Formula, Symmetry, Method, Remark, Mean atomic volume [Å3/atom], lab value
LiO2Cl, P4_2/ncm, PBEsol+D3, doubtful: it relaxed to a cell whose proportions differ from the given one's by over 8%, 13, "volume 14.35 Å³/atom (293 K, diffraction)"